DFT results

| Compound | Space group | Theory | Remark | Result | measured |
|---|---|---|---|---|---|
| CaMgSi | P4/nmm | r2SCAN+D3(BJ) | - | formation energy -0.5 eV per atom | - |
| PbTe | P6_3/mmc | TM | - | volume 34 Å³ per atom | PbTe (Fm-3m): volume = 33.73 Å³/atom (diffraction) |
| CuSeO3 | P-1 | vdW-DF-cx | not the ground state | magnetic moment 0.2 μB per atom | CuSeO3 (Pnma): saturation moment per atom = 0.16 μB (powder, SQUID magnetometry in 1 T) |
| Ta3NbAl4 | Pm | DFT-r2SCAN | - | volume 17 Å³ per atom | - |